Calculations on NaGaVO4 in I-4, tetragonal with r2SCAN+D3(BJ) yield a cell volume per atom of 14.7 Å3/atom. Experiment gives unstrained AgGaO2 (Pna21) a volume of 13.59 Å³/atom (293 K, diffraction). Calculations on delafossite silver gallium oxide in R-3m, rhombohedral (-1% biaxial strain in the (0001) plane) with vdW-DF-C09 yield a cell volume per atom of 11.9 Å3/atom. With AM05, we obtain for TaCo2B2 in I4/mmm, tetragonal (-0.75% biaxial strain in the (110) plane) a cell volume per atom of 9.2 Å3/atom. Calculations on Na2SrSiO4 in I-42m, tetragonal with SCAN yield a calculated minimum direct energy gap of 5.136 eV. With PET-MAD-S 1.6 (machine-learned potential), we obtain for TiGeO4 in I-4m2, tetragonal a cell volume per atom of 11.0 Å3/atom. Experimentally, CaP2O6 (Cc) has a volume of 13.07 Å³/atom (296 K, diffraction). Calculations on calcium metaphosphate in C2/m, monoclinic with optPBE-vdW yield a cell volume per atom of 13.6 Å3/atom. With DFT-PBEsol, we obtain for 10H-zinc sulphide in P6_3mc, hexagonal (+1.5% biaxial strain in the (11-20) plane, other dimensions held) an E_strained − E_unstrained of 4.800 meV/atom and an average in-plane stress (σ_xx + σ_yy)/2 (tensile > 0) of 2.590 GPa. Calculations on AuAg2 in C2/m, monoclinic with DFT (LDA) yield a DOS within ~0.2 eV of E_F of 0.264 states/eV per atom. With MACE-MPA-0 (machine-learned potential), we obtain for Sr3Sc2O7 in I4/mmm, tetragonal a C44 of 27.53 GPa, a Hill-averaged Poisson ratio of 0.327, a speed of sound (longitudinal, polycrystalline) of 6.131 km/s, a S-wave velocity of the polycrystalline material of 3.107 km/s and an elastic-constant Debye temperature T_D of 422.0 K. Calculations on BaSrPd2Ge6 in Amm2, orthorhombic with SevenNet-l3i5 (machine-learned potential) yield a Voigt–Reuss–Hill shear modulus of 17.10 GPa, a modulus of elasticity (Hill average) of 46.99 GPa, a highest Γ-point phonon frequency of the simulation cell of 187.1 cm-1, an E_mix (ref. BaPdGe3 and SrPdGe3, both I4mm) of 1.463 meV/atom, a Hill-averaged Poisson ratio of 0.374 and a speed of sound (longitudinal, polycrystalline) of 3.584 km/s. With TASK, we obtain for Li2Al2SeTe3 in C2 (remark: doubtful) a directionally averaged hole effective mass (harmonic mean) of 0.613 m0. With PET-OMAD-S (machine-learned potential), we obtain for Ga5P2As2Sb in R3m (-0.5% biaxial strain in the (10-10) plane) (remark: without LO-TO splitting) an ω_max(Γ) of 355 cm-1. Calculations on K2Li4LaAcAs4 in C2/m (-0.5% biaxial strain in the (001) plane) with HISS+SOC yield a calculated minimum direct energy gap of 1.595 eV. With MS0, we obtain for Mg3Y6Al2In in Immm, orthorhombic (+4.5% shear strain between [010] and [001]) a calculated bandgap of 0.00 eV. With PET-OMat-S (machine-learned potential), we obtain for MgZnO2 in P-4m2, tetragonal (-2% biaxial strain in the (001) plane) an E_strained − E_unstrained of 3.736 meV/atom and an average in-plane stress (σ_xx + σ_yy)/2 (tensile > 0) of -2.482 GPa. Calculations on AlY4Ga3 in P4/mmm, tetragonal with DFT-PBEsol yield a cell volume per atom of 22.1 Å3/atom.